r2SCAN+rVV10 predicts that LiTi3Se6 in P-3m1 has a N(E) within ~0.2 eV of E<sub>F</sub> of 0.394 states/eV per atom.

PET-MAD-S 1.6 (machine-learned potential) predicts that InSb in P4/mmm (at 1 GPa) has a mean atomic volume of 28 Å³/atom. As measured, InSb (F-43m) at ambient pressure has a volume of 34.12 Å³/atom (diffraction).

PBE predicts that SiGe in R-3m, No. 166 has a G<sub>VRH</sub> of 55.62 GPa, a VRH Young's modulus of 133.3 GPa, a C11 of 156.0 GPa, a C12 of 37.36 GPa and a C13 of 28.78 GPa.

PBEsol predicts that CrHfN<sub>2</sub> in P4/mmm, No. 123 has a mean atomic volume of 10 Å³/atom.

PBEsol gives CuPt-ordered InGaP2 in R3m (+2% biaxial strain in the (0001) plane) a calculated E<sub>g</sub> (direct) of 0.379 eV. As measured, unstrained Ga0.5In0.5P (CuPt-ordered, R3m) has a band gap of 1.85 eV (298 K, ordered alloy, smallest gap observed).

PBEsol predicts that Ni<sub>3</sub>PtFe<sub>8</sub> in P-3m1, No. 164 (-1.5% axial strain in the [0001] direction) has a cell length a of 2.555 Å, a unit cell dimension c of 24.45 Å, a ρ of 9.828 g cm⁻³, an average nearest-neighbor distance of 2.478 Å, a shortest Fe–neighbor distance in the first coordination shell of 2.456 Å and a longest Fe–neighbour distance in the first coordination sphere of 2.652 Å.

GW (G₀W₀@LDA) predicts that 2H-WSe<sub>2</sub> (remark: doubtful) has a calculated E<sub>g</sub> (direct) of 2.269 eV. Experiment gives it a smallest direct gap of 1.62 eV (spectroscopic ellipsometry).

r²SCAN predicts that Al<sub>2</sub>NP in P3m1, No. 156 (shear strain of +4.5% between the [0001] and [1-100] directions) has a calculated E<sub>g</sub> of 0.0 eV.

PBEsol predicts that NbScO<sub>4</sub> in Cmmm, No. 65 (+2.4% biaxial strain in (010), no Poisson relaxation) has a hole conductivity effective mass (directional harmonic mean) of 2.244 m_0.

SCAN gives Nb<sub>2</sub>HfN<sub>3</sub> in P2/m, No. 10 (remark: doubtful: it includes the strain energy of another functional's geometry) an enthalpy of formation of -1.3 eV atom⁻¹.

GFN1-xTB (tight binding) predicts that MoWS<sub>2</sub>Se<sub>2</sub> in P-6m2, No. 187 (+1% axial strain in the [1-100] direction) (remark: doubtful: it relaxed to a cell whose proportions differ from the given one's by over 8%) has a mean atomic volume of 18 Å³/atom.

PBE predicts that Ge<sub>2</sub>N<sub>2</sub>O in C2/m, No. 12 has a mean atomic volume of 11 Å³/atom. In the lab, Ge2N2O (Cmc21) shows a volume of 13.68 Å³/atom (diffraction).

r²SCAN predicts that BiPFe<sub>2</sub>O<sub>6</sub> in R3m, No. 160 (FM state) (remark: doubtful: it includes the strain energy of another functional's geometry) has an enthalpy of formation of -1.4 eV atom⁻¹.

PBEsol gives an atomically thin sheet of BiSbTe<sub>3</sub> a cell length a of 4.290 Å, a b of 23.80 Å, an average nearest-neighbor distance of 2.866 Å and a geometric thickness (center to center of the outermost atoms) of 3.871 Å.

PBEsol predicts that Mg2SnSiN4 in I-4 (-3% biaxial strain in the (100) plane) has a mean atomic volume of 12 Å³/atom.

PBEsol predicts that an atomically thin sheet of AsVSe<sub>4</sub> (remark: doubtful) has a N(E) within ~0.2 eV of E<sub>F</sub> of 0.343 states/eV per atom.

LDA gives Mg7SeSTe5 in Cm, No. 8 a calculated E<sub>g</sub> of 2.0 eV.

PBE gives wurtzite CdTe (-1.5% axial strain in the [0001] direction) a mean atomic volume of 36 Å³/atom. When unstrained CdTe (F-43m) is measured, the volume is 34.01 Å³/atom (diffraction).

r²SCAN gives WTiO<sub>5</sub> in Pmn2<sub>1</sub>, No. 31 (shear strain of +2.25% between the [010] and [001] directions) an average nearest-neighbor distance of 1.810 Å, a shortest W–neighbor distance in the first coordination shell of 1.763 Å and a longest W–neighbour distance in the first coordination sphere of 2.111 Å.

PBEsol gives zinc-blende BP (ε<sub>biax</sub> = +1.2% in the (110) plane) a strain energy of 4.359 meV atom⁻¹ and a mean in-plane stress σ<sub>∥</sub> (positive = tensile) of 5.075 GPa.

RPBE gives ZnCdMg<sub>2</sub>O<sub>4</sub> in P4/mmm, No. 123 a calculated E<sub>g</sub> of 0.3 eV.

PBE+U gives Mn<sub>2</sub>BaSb<sub>2</sub>O<sub>8</sub> in R-3, No. 148 an enthalpy of formation of -2.1 eV atom⁻¹.

PET-MAD-S 1.6 (machine-learned potential) gives VTiN<sub>2</sub> in Pmm2, No. 25 (ε<sub>biax</sub> = -1% in the (010) plane) a mean atomic volume of 9 Å³/atom.

PBEsol gives Sn<sub>2</sub>PbBaO<sub>6</sub> in P4/mmm, No. 123 an enthalpy of formation of -1.9 eV atom⁻¹.

PBE gives Ag<sub>2</sub>ClBr in Imma, No. 74 (ε<sub>biax</sub> = +1.2% in the (001) plane) a longest Ag–neighbour distance in the first coordination sphere of 2.930 Å and an out-of-plane strain ε<sub>⊥</sub> for the (001) orientation of -1.632 %.

PBEsol predicts that Pb<sub>5</sub>S<sub>4</sub>Se in I-4m2, No. 119 (remark: doubtful) has a CBM effective mass of 0.58 m_0.

PBE gives WTa<sub>3</sub>Si<sub>4</sub>C<sub>8</sub> in I-4m2, No. 119 a calculated E<sub>g</sub> of 0.0 eV.

PET-OMat-S (machine-learned potential) gives Ge<sub>2</sub>Si<sub>3</sub>C<sub>5</sub> in P3m1, No. 156 an enthalpy of formation of 0.0 eV atom⁻¹.

r²SCAN gives GeSb2Se2Te2 in Imm2 (at 1 GPa) a longest Se–neighbour distance in the first coordination sphere of 3.040 Å and a ΔV/V<sub>0</sub> of -2.713 %.

rigid-ion Morse (force field) gives SnGeSi<sub>2</sub>O<sub>8</sub> in Pm, No. 6 (ε<sub>biax</sub> = -0.75% in the (100) plane) a strain energy of 1.565 meV atom⁻¹ and a mean in-plane stress σ<sub>∥</sub> (positive = tensile) of -3.562 GPa.

SevenNet-0+D3(BJ) (machine-learned potential) gives In<sub>3</sub>ScO<sub>6</sub> in P-3m1, No. 164 a C44 of 53.64 GPa, a ν<sub>H</sub> of 0.361, an aggregate compressional wave velocity V<sub>P</sub> of 6.038 km s⁻¹, a S-wave velocity of the polycrystalline material of 2.814 km s⁻¹ and a Θ<sub>D</sub> (elastic) of 396.9 K.

EAM (force field) gives Al<sub>6</sub>CuAg in P4/mmm, No. 123 a lowest q = 0 optical phonon frequency ν<sub>opt</sub> (minus sign if imaginary) of 90.40 1/cm.